Within MN12-SX, As_Se (site 1 of 2) in FrCrSe2 (No. 160) (site fraction 1/14) (remark: doubtful) is found to have a calculated widest gap near the Fermi level of 0.694 eV, a calculated gap between filled and empty levels of 0.694 eV, a net spin moment of the cell of 20 μB and a largest spin moment on one atom of 3.457 μB. Experimentally, undoped ZnSiP2 (chalcopyrite, I-42d) has a band gap of 2.07 eV. Rh_Si in chalcopyrite ZnSiP2 (12.5% Rh-doped) was studied in mBJ, where its calculated widest gap near the Fermi level equals 0.520 eV and its calculated gap between filled and empty levels equals 0.000 eV. In the lab, TaNO (P21/c) shows a band gap of 2.5 eV (approximate value). baddeleyite-type TaNO was studied in HSE06 hybrid DFT, where its calculated widest gap near the Fermi level equals 3.103 eV and its calculated gap between filled and empty levels equals 3.103 eV. Within HSE06 hybrid DFT, Te_Sn in Sr3Sn2O7 (No. 63) (site fraction 1/4) is found to have a calculated widest gap near the Fermi level of 2.244 eV and a calculated gap between filled and empty levels of 2.244 eV. Experimentally, undoped YInO3 (P63cm) has a band gap of 3.8 eV (powder, diffuse reflectance edge). Sb_In in hexagonal YInO3 (No. 185) (site fraction 1/6) was studied in DD-RSH-CAM, where its calculated widest gap near the Fermi level equals 3.106 eV and its calculated gap between filled and empty levels equals 3.106 eV. Within HSE06 hybrid DFT, P_O (site 6 of 6) in Ca2LaNbO6 (No. 7) (site fraction 1/24) is found to have a calculated widest gap near the Fermi level of 1.708 eV, a calculated gap between filled and empty levels of 1.708 eV, a net spin moment of the cell of 1 μB and a largest spin moment on one atom of 0.461 μB. Mg2Zn3S3Te2 (No. 160) was studied in DD-r2SCANH, where its calculated widest gap near the Fermi level equals 1.978 eV and its calculated gap between filled and empty levels equals 1.978 eV. V_P⁰ in KNa2Au3P2 (No. 166) (periodic cell with 32 atoms) was studied in HSE06 hybrid DFT, where its calculated widest gap near the Fermi level equals 0.780 eV and its calculated gap between filled and empty levels equals 0.000 eV. Within HSE06 hybrid DFT, v_Cl⁰ (site 3 of 3) in KMnCl3 (No. 2) (periodic cell with 30 atoms) is found to have a calculated widest gap near the Fermi level of 3.438 eV, a calculated gap between filled and empty levels of 1.185 eV, a net spin moment of the cell of 1 μB and a largest spin moment on one atom of 4.465 μB. Within r2SCAN0, GaAl2AsSb2 (No. 156) is found to have a calculated widest gap near the Fermi level of 1.303 eV and a calculated gap between filled and empty levels of 1.303 eV. V_O⁰ (site 7 of 8) in CsH5P2O8 (No. 2) (periodic cell with 32 atoms) was studied in GW (G0W0 from PBE), where its calculated widest gap near the Fermi level equals 8.670 eV and its calculated gap between filled and empty levels equals 8.670 eV. A sheet of Ca2MnBr6 was studied in DFT-LDA, where its calculated widest gap near the Fermi level equals 1.684 eV and its calculated gap between filled and empty levels equals 1.684 eV. When undoped MgCu2SiS4 (orthorhombic, Pmn21) is measured, the band gap is 3.2 eV. Sb_Mg in wurtzite-stannite MgCu2SiS4 (site fraction 1/4) was studied in DD-r2SCANH, where its calculated widest gap near the Fermi level equals 1.705 eV, its calculated gap between filled and empty levels equals 1.705 eV, its net spin moment of the cell equals 1 μB and its largest spin moment on one atom equals 0.347 μB. Within HSE06 hybrid DFT, Zn_Cd⁰ (site 1 of 2) in MgCd2Zn4O7 (No. 8) (periodic cell with 42 atoms) is found to have a calculated widest gap near the Fermi level of 2.284 eV and a calculated gap between filled and empty levels of 2.284 eV. Within DD-RSH-CAM, Ba2SrSeO6 (Fm-3m) is found to have a calculated widest gap near the Fermi level of 6.332 eV and a calculated gap between filled and empty levels of 6.332 eV. Pb_Al (site 2 of 2) in SrAl2Te4 (No. 125) (site fraction 1/8) was studied in HSE06 hybrid DFT, where its calculated widest gap near the Fermi level equals 1.570 eV and its calculated gap between filled and empty levels equals 0.000 eV. In the lab, ZnSnO3 (phase not stated) shows a band gap of 3.5 eV (1e+20 carriers per cm³). V_O⁰ (site 2 of 4) in ZnSnO3 (No. 30) (periodic cell with 40 atoms) was studied in DD-r2SCANH, where its calculated widest gap near the Fermi level equals 3.274 eV and its calculated gap between filled and empty levels equals 3.274 eV. Experimentally, undoped ZnTe (zinc blende, F-43m) has a band gap of 2.25 eV. Within HSE06 hybrid DFT, S_Te in cubic ZnTe (12.5% S-doped) is found to have a calculated widest gap near the Fermi level of 1.622 eV and a calculated gap between filled and empty levels of 1.622 eV. Within HSE06+D3(BJ), a neutral Sn vacancy (next to 3 S and 3 Se) in TiSnSSe3 (P3m1) (36-atom cell) is found to have a calculated widest gap near the Fermi level of 0.528 eV and a calculated gap between filled and empty levels of 0.528 eV. In the lab, CaFeOSe (Pnma) shows an optical gap of 1.83 eV (taking the gap as indirect, at room temperature, by optical absorption, on a single crystal). Within DD-r2SCANH, Fe_i⁰ in CaFeOSe (No. 62) (periodic cell with 32 atoms) is found to have a calculated widest gap near the Fermi level of 0.945 eV, a calculated gap between filled and empty levels of 0.945 eV, a net spin moment of the cell of 2 μB and a largest spin moment on one atom of 3.394 μB. Within WC, Ge_C in CdC2O4 (No. 14) (site fraction 1/8) is found to have a calculated widest gap near the Fermi level of 3.031 eV and a calculated gap between filled and empty levels of 3.031 eV. Within r2SCAN meta-GGA, RbC2O2 (P-1) is found to have a calculated widest gap near the Fermi level of 2.999 eV and a calculated gap between filled and empty levels of 2.999 eV. Experiment gives undoped Zn2SiO4 (willemite, R-3) a band gap of 5.4 eV. As_Zn (site 2 of 3) in Zn2SiO4-V (site fraction 1/8) was studied in HSE06 hybrid DFT, where its calculated widest gap near the Fermi level equals 3.511 eV and its calculated gap between filled and empty levels equals 0.000 eV. N substituting for O (next to 1 Fe) in K2NaFeO3 (Cmme) (1 in 12) was studied in HSE06 hybrid DFT, where its calculated widest gap near the Fermi level equals 1.944 eV, its calculated gap between filled and empty levels equals 1.944 eV, its net spin moment of the cell equals 1 μB and its largest spin moment on one atom equals 3.849 μB.